[r2SCAN+rVV10] Bi3Sr5O in I4/mcm: elongation of the Wulff shape = 1.1, flatness of the equilibrium crystal habit = 1, weighted surface energy γ̄ (Wulff shape) = 0.664 J/m^2, formation energy E_f of 5 nm NPs = -1.390 eV/atom, sphericity (Wulff construction) = 0.94
[DFT (r2SCAN)] Mo3W2(118) surface in I4/mmm: WF = 4.03 eV
[DFT (r2SCAN)] Ni4LuB in P6/mmm: volumetric mass density = 9.85 g/cm^3, formation energy with respect to competing phases = -21 meV atom⁻¹, crystal binding energy relative to isolated atoms = 5.34 eV/atom, density of states at the Fermi level = 0.39 per eV per atom
[DFT (r2SCAN)] HgLa3 in Pm-3m: net magnetization = 0.00 Bohr magnetons per atom
[r2SCAN+rVV10] Zr4HfN4 in C2/m: formation energy = -1.81 eV/atom
[HSEsol] Ga2Cu2Se3S in C2: net magnetization = 0.00 Bohr magnetons per atom
[RPBE] PdFe4(001) surface in Fmmm: ΔE_O (RPBE) = -0.73 eV, ΔE_C (RPBE) = 1.02 eV, ΔE_C* − ΔE_O* (RPBE) = 1.745 eV
[DFT (r2SCAN)] NdNi4Ga6 in P-6m2: shear elastic modulus = 53 GPa, E-modulus = 140 GPa
[r2SCAN+rVV10] Ta2S in P4/nmm: shear elastic modulus = 71 GPa, E-modulus = 174 GPa
[DFT (r2SCAN)] ReW2Ti(112) surface in Immm (remark: on (112), C next to Re, Ti and W, O to Ti and W): dissociation barrier of adsorbed CO (r2SCAN) = 0.55 eV, r2SCAN saddle-point energy for CO dissociation = -1.95 eV
[r2SCAN+U, from the elastic constants] TiNiTeO6 in P42nm: polycrystalline P-wave velocity V_P = 7.61 km/s, polycrystalline shear wave velocity v_s = 4.14 km/s, Debye characteristic temperature from elastic data = 610 K
[r2SCAN+U] V2Zn2BaO8(10-11) surface in P-3: surface energy γ = 0.42 J/m^2
[G0W0@r2SCAN (with r2SCAN's spin-orbit coupling added)] BaP2 in P21/c: theoretical min. direct gap (G0W0, incl. SOC) = 1.32 eV, theoretical direct QP gap minus fundamental QP gap (G_0W_0, SOC included) = 0.00 eV
[DFT (r2SCAN)] PbCa6O8 in Fm-3m: surface oxygen vacancy formation energy = 2.38 eV
[DFT (r2SCAN)] Rh3CeB2(10-12) surface in P6/mmm: surface energy γ = 1.92 J/m^2
[DFT (r2SCAN)] TaP2 in C2/m, (10-1) surface: WF = 5.31 eV
[hybrid DFT (HSE06)] InO in I4/mmm: theoretical E_g = 1.63 eV
[hybrid DFT (HSE06)] CuTmSe2 in P3m1 (remark: 4f levels left out): theoretical E_g = 2.00 eV
[DFT (r2SCAN)] CrB-type manganese monoboride(010) surface (remark: on (010), next to Mn): r2SCAN energy of H2O fragments coadsorbed on neighboring sites = -0.43 eV
[r2SCAN+rVV10] CuNaTe in P4/nmm: volumetric mass density = 5.37 g/cm^3, formation energy with respect to competing phases = 28 meV atom⁻¹, crystal binding energy relative to isolated atoms = 3.15 eV/atom
[band alignment in G0W0 (on r2SCAN's bands)] Cd4TeSe2S in I-42m, (110) surface, against: CdS: G₀W₀ ionisation potential (IP) = 6.71 eV, E_vac − E_CBM (G_0W_0) = 4.94 eV, G0W0 conduction band offset relative to CdS = -0.18 eV, one-shot GW hole barrier ΔE_v from CdS = -0.53 eV, G0W0 limiting barrier height from CdS = -0.53 eV
[DFT (PBEsol)] YSn2 in Cmcm, (130) surface: WF = 3.87 eV
[DFT (r2SCAN)] MnCaGe in P4/nmm: V/N = 21.4 Å³/atom; vs experiment: volume 21.68 Å³/atom (diffraction)
[DFT (r2SCAN)] InMg2CuSe4 in Cm: formation energy = -0.98 eV/atom
[RPA, on RPBE's structures] GaCuPd4(310) surface in C2/m: RPA adsorption energy of H = -0.46 eV, RPA adsorption energy of CO = -1.23 eV, atomic hydrogen adsorption energy minus CO adsorption energy within the random-phase approximation (RPA) = 0.77 eV
[r2SCAN+rVV10] Sn5Ag6Dy3(010) surface in Immm (remark: perhaps lowered by a distortion): surface energy γ = 1.10 J/m^2
[DFT (r2SCAN)] PbSrBr2F2(113) surface in P4mm: surface energy γ = 0.33 J/m^2
[DFT (r2SCAN)] Sn2InNa(001) surface in P212121: ionization potential (IP) = 3.89 eV
[r2SCAN+rVV10] LaAs2P3 in P21/m: net magnetization = 0.00 Bohr magnetons per atom
[r2SCAN+U+rVV10] Na2CuF4 in P21/c: formation energy = -2.54 eV/atom
[DFT (r2SCAN)] Y4Ga2O in I4/mmm: V/N = 23.1 Å³/atom
[the study of adsorption in HSE06+D4 (starting from r2SCAN+rVV10's structures)] SnCdTl2Te4(110) surface in I-42m: E_ads of CO (HSE06+D4) = -0.24 eV